compound	space group	system	theory	result	lab value
GaInN₅Sc₃	I4mm	[001] axis strained uniaxially by -1%	DFT-PBEsol	lattice constant a 3.171 Å; lattice constant c 22.12 Å; density 5.816 g/cm³; mean distance to the nearest neighbour 2.151 Å; shortest distance from Sc to its first shell of neighbours 2.106 Å; longest distance from Sc to its first shell of neighbours 2.309 Å	-
NbO₈Ti₃	P2/m	-3% (100) biaxial strain	DFT-PBE	lattice constant a 4.873 Å; lattice constant b 2.893 Å; lattice constant c 9.136 Å; density 4.700 g/cm³; mean distance to the nearest neighbour 1.961 Å; shortest distance from O to its first shell of neighbours 1.925 Å	-
CsGaS2-mC16	C2/c	+2.4% biaxial strain in the (001) plane	DFT-PBE	longest distance from Ga to its first shell of neighbours 2.328 Å; strain normal to the (001) plane -1.243 %	-
CO₄Si	P3̄m1	-	DFT-r2SCAN	computed band gap 2.29 eV	-
GeN₄SiZn₂	P2₁	+1.5% (100) biaxial strain	DFT-PBE	volume 11.4 Å³ per atom	-
PdNiGe2	Pmc21	-2.25% uniaxial strain along [010]	DFT-PBEsol	lattice constant a 3.514 Å; lattice constant b 5.874 Å; lattice constant c 5.563 Å; density 8.976 g/cm³; mean distance to the nearest neighbour 2.389 Å; shortest distance from Ge to its first shell of neighbours 2.364 Å	-
Fe₄P	P4̄3m	-	DFT-PBE	spin polarisation near the Fermi level -24.07 %; largest spin moment on one atom 1.975 μB	-
FeNi	P4/nmm	+2% (110) biaxial strain	DFT-r2SCAN	magnetic moment 1.71 μB per atom	unstrained FeNi (alloy, Fm-3m): saturation moment per atom 1.64 μB (magnetic induction)
Hg₆SeTe₅	P3̄m1	-	DFT-PBEsol	formation energy -0.06 eV per atom	-
tetragonal perovskite barium titanate	-	-	DFT-PBEsol	lowest optical phonon at the zone centre (negative if imaginary) -118.1 cm⁻¹; mean electronic relative permittivity 6.201; long-wavelength refractive index (mean over directions) 2.490; birefringence (extraordinary less ordinary index) -0.158	electronic permittivity 5.8 (from n squared), refractive index 2.365 (at 546 nm), size of the birefringence 0.07 (single crystal)
BaHfO₂S	P4mm	-	DFT-PBE	volume 20.1 Å³ per atom	-
Cd₃SeTe₂	I4̄m2	-1.6% (001) biaxial strain	MACE-MPA-0 (machine-learned potential)	volume 34.1 Å³ per atom	-